Compound  Space group  Case  Theory  Remark  Result  experiment
Al2PAs  P3m1  in the unit cell of Ga2PAs  GFN1-xTB (tight binding)  -  elastic constant C44 25.09 GPa; Poisson's ratio (Hill average) 0.231; longitudinal speed of sound in a polycrystal 5.468 km/s; transverse speed of sound in a polycrystal 3.235 km/s; elastic Debye temperature 374.2 K  -
zinc tin nitride  P3m1  -  PET-OMat-S (machine-learned potential)  -  elastic constant C44 50.67 GPa; Poisson's ratio (Hill average) 0.284; longitudinal speed of sound in a polycrystal 5.752 km/s; transverse speed of sound in a polycrystal 3.161 km/s; elastic Debye temperature 434.8 K  -
Co2Ag3  R-3m  -  MACE-MPA-0 (machine-learned potential)  -  elastic constant C44 30.39 GPa; Poisson's ratio (Hill average) 0.345; longitudinal speed of sound in a polycrystal 4.235 km/s; transverse speed of sound in a polycrystal 2.062 km/s; elastic Debye temperature 277.7 K  -
LiZnSbS4  I-4  at 0.5 GPa  MACE-MPA-0+D3(BJ) (machine-learned potential)  -  elastic constant C44 29.22 GPa; Poisson's ratio (Hill average) 0.300; longitudinal speed of sound in a polycrystal 4.157 km/s; transverse speed of sound in a polycrystal 2.220 km/s; elastic Debye temperature 262.5 K  -
CdZnTe2  P3m1  -  bond-order (force field)  -  elastic constant C44 21.16 GPa; Poisson's ratio (Hill average) 0.315; longitudinal speed of sound in a polycrystal 3.478 km/s; transverse speed of sound in a polycrystal 1.809 km/s; elastic Debye temperature 192.4 K  -
NbTa4TiC6  P3m1  -  PET-OMat-S (machine-learned potential)  -  elastic constant C44 205.7 GPa  -
dhcp palladium  -  -  GFN1-xTB (tight binding)  -  elastic constant C44 14.82 GPa; Poisson's ratio (Hill average) 0.457; longitudinal speed of sound in a polycrystal 3.858 km/s; transverse speed of sound in a polycrystal 1.082 km/s; elastic Debye temperature 146.1 K  Pd (Fm-3m): Debye temperature 270 K (resistivity, high-temperature value, from about a third of theta to theta); Pd (fcc, Fm-3m): Poisson's ratio 0.39 (298 K, annealed), longitudinal speed of sound 4540 m/s (293 K), transverse speed of sound 1900 m/s
BiNaCs2F6  Fm-3m  -  LDA  -  elastic constant C44 18.19 GPa; Poisson's ratio (Hill average) 0.291; longitudinal speed of sound in a polycrystal 3.647 km/s; transverse speed of sound in a polycrystal 1.980 km/s; elastic Debye temperature 252.0 K  -
In2BaP2  P6_3/mmc  -  PET-MAD-S 1.6 (machine-learned potential)  -  elastic constant C44 30.83 GPa; Poisson's ratio (Hill average) 0.246; longitudinal speed of sound in a polycrystal 4.300 km/s; transverse speed of sound in a polycrystal 2.494 km/s; elastic Debye temperature 271.0 K  -
K3Rb3Bi2  P-6m2  -  MACE-MPA-0 (machine-learned potential)  -  elastic constant C44 3.65 GPa; Poisson's ratio (Hill average) 0.345; longitudinal speed of sound in a polycrystal 2.114 km/s; transverse speed of sound in a polycrystal 1.028 km/s; elastic Debye temperature 93.46 K  -
AlInCu2S4  P-3m1  -  MACE-MPA-0 (machine-learned potential)  -  elastic constant C44 3.87 GPa; Poisson's ratio (Hill average) 0.388  -
Nb2TiN3  I4/mmm  -  MACE-MPA-0 (machine-learned potential)  -  elastic constant C44 74.95 GPa; Poisson's ratio (Hill average) 0.327; longitudinal speed of sound in a polycrystal 7.717 km/s; transverse speed of sound in a polycrystal 3.917 km/s; elastic Debye temperature 597.4 K  -
Be2Cd5S7  R3m  -  PET-OMat-S (machine-learned potential)  -  elastic constant C44 18.71 GPa; Poisson's ratio (Hill average) 0.364; longitudinal speed of sound in a polycrystal 4.382 km/s; transverse speed of sound in a polycrystal 2.028 km/s; elastic Debye temperature 240.3 K  -
Al9ZnMnW  P-6m2  -  SevenNet-0 (machine-learned potential)  -  elastic constant C44 6.78 GPa  -
titanium mononitride  -  -  LDA  -  elastic constant C44 179.9 GPa; Poisson's ratio (Hill average) 0.226; longitudinal speed of sound in a polycrystal 10.37 km/s; transverse speed of sound in a polycrystal 6.171 km/s; elastic Debye temperature 975.3 K  C44 170 GPa (cubic), Poisson's ratio 0.25, longitudinal speed of sound 9.4 km/s (Brillouin scattering), transverse speed of sound 5.72 km/s (Brillouin scattering), Debye temperature 636 K (rock-salt (B1))
PbZnAc2  Fm-3m  -  r2SCAN  -  elastic constant C44 23.64 GPa; Poisson's ratio (Hill average) 0.330; longitudinal speed of sound in a polycrystal 2.725 km/s; transverse speed of sound in a polycrystal 1.371 km/s; elastic Debye temperature 142.3 K  -
wurtzite indium(III) antimonide  P6_3mc  -  PBEsol  doubtful  elastic constant C44 16.20 GPa; Poisson's ratio (Hill average) 0.308; Vickers hardness (empirical estimate) 2.853 GPa; longitudinal speed of sound in a polycrystal 3.462 km/s; transverse speed of sound in a polycrystal 1.825 km/s; elastic Debye temperature 186.4 K  InSb (F-43m): longitudinal speed of sound 3.4 km/s, transverse speed of sound 1.91 km/s (293 K); InSb (sphalerite, F-43m): Poisson's ratio 0.27, Vickers hardness 2.2 GPa (50 g load); InSb (zincblende, F-43m): Debye temperature 200 K (from elastic constants)
CdZnSn2O6  R3  -  SevenNet-0 (machine-learned potential)  -  elastic constant C44 19.75 GPa; Poisson's ratio (Hill average) 0.382; longitudinal speed of sound in a polycrystal 5.158 km/s; transverse speed of sound in a polycrystal 2.258 km/s; elastic Debye temperature 325.1 K  -
Cd5Hg3S7Se  R3m  -  Stillinger-Weber (force field)  -  elastic constant C44 29.82 GPa; Poisson's ratio (Hill average) 0.273; longitudinal speed of sound in a polycrystal 4.196 km/s; transverse speed of sound in a polycrystal 2.344 km/s; elastic Debye temperature 264.7 K  -
Cd2Mg6S5Se3  P3m1  -  PET-OMat-S (machine-learned potential)  -  elastic constant C44 15.62 GPa  -
half-Heusler CoZrAs  -  -  LDA  -  elastic constant C44 88.08 GPa; Poisson's ratio (Hill average) 0.275; longitudinal speed of sound in a polycrystal 6.180 km/s; transverse speed of sound in a polycrystal 3.441 km/s; elastic Debye temperature 456.7 K  -
niobium metal  -  -  PBE  -  elastic constant C44 15.50 GPa; Poisson's ratio (Hill average) 0.426; longitudinal speed of sound in a polycrystal 4.911 km/s; transverse speed of sound in a polycrystal 1.759 km/s; elastic Debye temperature 226.7 K  C44 28.73 GPa (bcc, single crystal, 300 K, adiabatic), Poisson's ratio 0.397 (bcc, 298 K), longitudinal speed of sound 4.92 km/s (polycrystal, 293 K), transverse speed of sound 2.039 km/s (bcc, polycrystal, textured, <110> along BD), Debye temperature 265 K (bcc)
delta′-niobium mononitride  P6_3/mmc  NiAs-type starting geometry  PET-MAD-S 1.6 (machine-learned potential)  -  elastic constant C44 286.4 GPa; energy relative to the P63/mmc structure 184.2 meV/atom; Poisson's ratio (Hill average) 0.189; longitudinal speed of sound in a polycrystal 8.324 km/s; transverse speed of sound in a polycrystal 5.157 km/s; elastic Debye temperature 764.2 K  NbN (hexagonal epsilon-NbN, P63/mmc): Poisson's ratio 0.272 (ceramic, 300 K, ultrasonic interferometry), longitudinal speed of sound 8.77 km/s (ceramic, 300 K, ultrasonic interferometry), transverse speed of sound 4.91 km/s (ceramic, 300 K, ultrasonic interferometry); NbN (phase not stated): Debye temperature 309 K
Cd2STe  P3m1  -  PET-MAD-S 1.6+D3(BJ) (machine-learned potential)  -  elastic constant C44 11.38 GPa; Poisson's ratio (Hill average) 0.366; longitudinal speed of sound in a polycrystal 3.548 km/s; transverse speed of sound in a polycrystal 1.629 km/s; elastic Debye temperature 176.9 K  -